DFT results

Crystal	Space group	Case	Method	Remark	Result	experimental value
SrHBr	P4/nmm	tellurium substitutional on bromine, site fraction 1/16	HSE06+D3(BJ)	-	computed largest E$_{g}$ near the Fermi energy 2.833 eV; computed highest occupied to lowest unoccupied eigenvalue gap 1.313 eV; total spin moment per cell 1 μB; largest on-site spin moment 0.405 μB	-
MgZn$_{3}$S$_{3}$Te	P3m1	-	PBE0	-	computed largest E$_{g}$ near the Fermi energy 2.055 eV; computed highest occupied to lowest unoccupied eigenvalue gap 2.055 eV	-
Ga$_{4}$Al$_{2}$P$_{3}$As$_{3}$	P3m1	-	DFT (LDA)	-	computed largest E$_{g}$ near the Fermi energy 0.741 eV; computed highest occupied to lowest unoccupied eigenvalue gap 0.741 eV	-
WMoSe$_{2}$Te$_{2}$	P3m1	-	HSE06@PBE	-	computed largest E$_{g}$ near the Fermi energy 0.890 eV; computed highest occupied to lowest unoccupied eigenvalue gap 0.890 eV	-
NaLiNb$_{2}$Br$_{12}$	Pc	sulfur substitutional on bromine (site 4 of 12), site fraction 1/24	PBE+D3(BJ)	-	computed largest E$_{g}$ near the Fermi energy 1.040 eV; computed highest occupied to lowest unoccupied eigenvalue gap 0.345 eV	-
MgZn3O4	Pm-3m	neutral O vacancy (next to 6 Zn), 32-atom cell	HSE06@PBE	-	computed largest E$_{g}$ near the Fermi energy 2.490 eV; computed highest occupied to lowest unoccupied eigenvalue gap 2.490 eV	Mg0.25Zn0.75O (alloy, wurtzite, P63mc): band gap 3.8 eV (film, 300 K, optical absorption)
alpha-quartz SiO$_{2}$	-	neutral silicon vacancy, cell size N$_{atoms}$ = 27	DFT-PBE	-	computed largest E$_{g}$ near the Fermi energy 4.101 eV; computed highest occupied to lowest unoccupied eigenvalue gap 0.271 eV	undoped SiO2 (α-quartz, P3121): band gap 8.9 eV
BeZnS2	P3m1	neutral Be-on-S antisite (next to 3 Be and 1 Zn), under -3% of biaxial strain in the (0001) plane, 36-atom cell	DFT-HSE06	-	computed largest E$_{g}$ near the Fermi energy 0.925 eV; computed highest occupied to lowest unoccupied eigenvalue gap 0.679 eV; total spin moment per cell 2 μB; largest on-site spin moment 0.413 μB	-
GeSi$_{3}$O$_{8}$	Cmmm	silver substitutional on silicon (site 2 of 2), site fraction 1/6	DFT-PBE	doubtful	computed largest E$_{g}$ near the Fermi energy 1.933 eV	-
SiGe	P63mc	-	DFT-PBEsol	-	computed largest E$_{g}$ near the Fermi energy 0.265 eV; computed highest occupied to lowest unoccupied eigenvalue gap 0.265 eV	Si0.5Ge0.5 (alloy, amorphous): optical gap 1.43 eV (film, hydrogenated a-Si,Ge:H, about 50 at.% Ge, magnetron sputtered, Tauc plot)
CuCrS2	R3m	neutral S interstitial, 28-atom cell	PBEsol+U	-	computed largest E$_{g}$ near the Fermi energy 0.591 eV; computed highest occupied to lowest unoccupied eigenvalue gap 0.591 eV	CuCrS2 (R3m): band gap 0.83 eV (nanostructure, UV-vis-NIR absorption)
β-Si$_{3}$N$_{4}$	P6$_{3}$/m	carbon substitutional on nitrogen (site 2 of 2), site fraction 1/24	HSE06@PBE	-	computed largest E$_{g}$ near the Fermi energy 2.752 eV; computed highest occupied to lowest unoccupied eigenvalue gap 2.325 eV; total spin moment per cell 1 μB; largest on-site spin moment 0.226 μB	undoped Si3N4 (amorphous): band gap 5.0 eV (stoichiometric)
MgZnO$_{2}$	P3m1	neutral zinc vacancy (site 2 of 2), cell size N$_{atoms}$ = 32	HSEsol	-	computed largest E$_{g}$ near the Fermi energy 2.356 eV; computed highest occupied to lowest unoccupied eigenvalue gap 0.384 eV; total spin moment per cell 2 μB; largest on-site spin moment 0.474 μB	Mg0.5Zn0.5O (alloy): band gap 4.5 eV (film)
WMo$_{3}$Te$_{8}$	Imm2	neutral tellurium vacancy (site 4 of 4), cell size N$_{atoms}$ = 24	HSE03	doubtful: the step to a band edge, which was taken from another method's bands, may not hold here	computed largest E$_{g}$ near the Fermi energy 0.481 eV; computed highest occupied to lowest unoccupied eigenvalue gap 0.481 eV	-
CdCr$_{2}$Se$_{4}$	I4$_{1}$/amd	-	PBE0	-	computed largest E$_{g}$ near the Fermi energy 1.866 eV; computed highest occupied to lowest unoccupied eigenvalue gap 1.866 eV; largest on-site spin moment 3.233 μB	CdCr2Se4 (spinel, Fd-3m): band gap 1.3 eV (298 K, approximate)
tetragonal HfO$_{2}$	-	tin substitutional on hafnium, site fraction 1/8	SCAN	-	computed largest E$_{g}$ near the Fermi energy 4.641 eV; computed highest occupied to lowest unoccupied eigenvalue gap 4.641 eV	HfO2 (phase not stated): band gap 6.0 eV (gate oxide)
Sn3GeS4Se4	P-3m1	neutral Ge interstitial, 36-atom cell	DFT-HSE06	doubtful	computed largest E$_{g}$ near the Fermi energy 0.522 eV	-
Pt4SeS7	-	sheet	DFT-HSE06	-	computed largest E$_{g}$ near the Fermi energy 2.493 eV; computed highest occupied to lowest unoccupied eigenvalue gap 2.493 eV	-
CuPt-ordered InGaAs2	R3m	neutral In-on-Ga antisite, 28-atom cell	DFT-HSE06	-	computed largest E$_{g}$ near the Fermi energy 0.707 eV; computed highest occupied to lowest unoccupied eigenvalue gap 0.707 eV	undoped Ga0.5In0.5As (alloy, F-43m): band gap 0.75 eV
Sc$_{3}$GaAl$_{2}$N$_{6}$	P1	indium substitutional on aluminum (site 1 of 2), site fraction 1/4	r2SCAN0	-	computed largest E$_{g}$ near the Fermi energy 4.998 eV; computed highest occupied to lowest unoccupied eigenvalue gap 4.998 eV	-
ScAlN2	P4/mmm	neutral Al vacancy, 32-atom cell	DFT-PBEsol	-	computed largest E$_{g}$ near the Fermi energy 0.576 eV; computed highest occupied to lowest unoccupied eigenvalue gap 0.000 eV	-
SnGe$_{2}$Si$_{5}$	R3m	antimony substitutional on tin, site fraction 1/4	DFT (LDA)	-	computed largest E$_{g}$ near the Fermi energy 0.263 eV; computed highest occupied to lowest unoccupied eigenvalue gap 0.000 eV	-
K2TaSbO6	Fm-3m	Cl substituting for O, 1 in 24	r2SCAN+D3(BJ)	-	computed largest E$_{g}$ near the Fermi energy 2.469 eV; computed highest occupied to lowest unoccupied eigenvalue gap 0.000 eV	-
GeSi$_{5}$N$_{8}$	Pm	oxygen substitutional on nitrogen (site 5 of 8), site fraction 1/16	DFT-PBEsol	-	computed largest E$_{g}$ near the Fermi energy 3.459 eV; computed highest occupied to lowest unoccupied eigenvalue gap 0.000 eV	-